Computed values

Crystal	Symmetry	Case	Theory	Remark	Computed bandgap energy [eV]	expt.
antimony(III) selenide (Sb<sub>2</sub>Se<sub>3</sub>)	Pnma, orthorhombic	two-dimensional (2D) nanosheet, 1 layer	HSE06	-	1.37	bulk Sb2Se3 (orthorhombic, Pnma): band gap = 1.2 eV (0 K, approximate)
(11-20)-oriented ScAlN<sub>2</sub> surface	R3m, rhombohedral	11.5 Å film	rSCAN	-	2.25	-
Ga₂AsBr	Pmn2₁, #31	-	r²SCAN	-	1.05	-
Al<sub>4</sub>Sb<sub>2</sub>AsP	P-42m, tetragonal	-	GW (G0W0@PBE)	-	1.22	-
ZrNi	-	film, in (001) orientation,, about 8 Å thick, with Pt for the outermost Ni	LDA	-	0.00	-
MgZnO2	-	(11-20) film, about 8 Å thick ({110} on the underlying cubic axes), with Hg for the outermost Zn	HSE06@PBE	-	3.27	-
silicon dioxide (SiO<sub>2</sub>)	C222<sub>1</sub>, orthorhombic	(110) surface, 4.3 Å film	PBE0@PBE	-	8.26	bulk SiO2 (quartz, P3121): band gap = 9.0 eV (approximate)
(10-10)-oriented 4H-zinc(II) sulfide surface	P6<sub>3</sub>mc, hexagonal	6.7 Å film	HSE06@PBE	-	3.28	bulk ZnS (4H, P63mc): band gap = 3.85 eV
silver hydrogen fluoride (AgHF<sub>2</sub>)	R-3m, rhombohedral	-	PBE	-	1.70	-
(11-20)-oriented Ni<sub>2</sub>GaAl<sub>2</sub> surface	P3m1, trigonal	8.0 Å film	PBE	-	0.00	-
CdI2-type hafnium disulphide	-	-	r²SCAN	-	1.35	band gap = 2.06 eV (20 K, transmittance and thermoreflectance)
zirconium nitride fluoride (ZrNF)	F-43m, cubic	(110) surface, 3.6 Å film	HSE06	-	4.78	-
niobium monophosphide (NbP)	I4<sub>1</sub>md, tetragonal	(110) surface, 8.2 Å film	revPBE	doubtful: so small a gap may close between the k-points	0.03	bulk NbP (non-centrosymmetric tetragonal, I41md): band gap = 0 eV (metallic, no gap)
(11-20)-oriented TaNbC<sub>2</sub> surface	P-6m2, hexagonal	4.6 Å film	PBEsol	-	0.00	-
(010)-oriented In<sub>3</sub>AlGaAs<sub>5</sub> surface	Cm, monoclinic	6.3 Å film	PBE	-	0.37	-
Li2H2SeO5	P21	-	PBE0@PBE	-	7.10	-